| Compound | Symmetry | System | Functional | Remark | Result | measured |
|---|---|---|---|---|---|---|
| trigonal LuYLa2O6 | #156 | +1.5% axial strain in the [11-20] direction | GGA-PBE | - | total energy per atom referenced to zero strain 0.318 meV per atom; σ_uniaxial (tensile > 0) 0.514 GPa | - |
| trigonal Sn2VTaS6TeSe | #156 | +1.6% isotropic strain within the (0001) plane | vdW-DF-cx | - | density of states N(E) averaged over approximately E_F ± 0.4 eV 0.417 states/eV per atom; spin polarization near the Fermi level 39.54 %; maximum site-projected spin moment 1.379 μB | - |
| Mn3AgZn2 | Cmmm | - | r²SCAN | - | cell volume per atom 15 Å^3/atom | - |
| rhombohedral GeO2 | #155 | - | GGA-PBE | - | cell volume per atom 19 Å^3/atom | GeO2 (P42/mnm): volume 9.21 Å³/atom (diffraction) |
| rhombohedral HfVCN | #160 | - | GGA-PBEsol | - | unit cell dimension a 3.076 angstrom; unit-cell edge length c 14.93 angstrom; density 10.40 g/cm³; mean nearest-neighbor separation 2.136 angstrom; smallest first-neighbour distance of hafnium 2.215 angstrom; longest Hf–X distance (X = first-shell neighbor) 2.226 angstrom | - |
| rhombohedral GaInS3 | #155 | - | r²SCAN | - | electron effective mass 0.10 m_e | - |
| LaScS3 | P3m1 | - | GGA-PBEsol | - | enthalpy of formation -2.0 eV/atom | - |
| orthorhombic BiCd3As | #67 | - | PET-MAD-S 1.6 (machine-learned potential) | doubtful: it relaxed to a cell whose proportions differ from the given one's by over 8% | bulk modulus B_0 38 GPa | - |
| tetragonal Ti2AuLaO6 | #123 | - | GGA-PBE | without LO-TO splitting | top zone-centre optical mode 686 1/cm | - |
| trigonal AlInN2 | #156 | -2% isotropic strain within the (0001) plane | PET-OMAD-S (machine-learned potential) | - | total energy per atom referenced to zero strain 9.990 meV per atom; mean biaxial stress (tension positive) -6.376 GPa | - |
| cubic FeCo | #221 | - | GGA-PBE | doubtful: it includes the strain energy of another functional's geometry | enthalpy of formation 0.0 eV/atom | - |
| h-BN | - | 3 GPa | r²SCAN | - | computed minimum direct band gap 3.893 eV | BN (hexagonal (layered), P63/mmc): smallest direct gap 6.42 eV (film, 300 K, photocurrent excitation spectroscopy) |
| HfSi2N4 | Pm | -3% uniaxial strain along [010] | HSE06@PBE | - | computed band gap 3.5 eV | - |
| SnZnBr6 | - | sheet | GGA-PBE | - | electron effective mass 1.09 m_e | - |
| orthorhombic Cu6Ni2Pt3Co | #25 | - | GGA-PBE | doubtful: it includes the strain energy of another functional's geometry | enthalpy of formation 0.0 eV/atom | - |
| trigonal Al3Ga3As5Sb | #156 | +1% isotropic strain within the (0001) plane | PET-OMat-S (machine-learned potential) | - | cell volume per atom 25 Å^3/atom | - |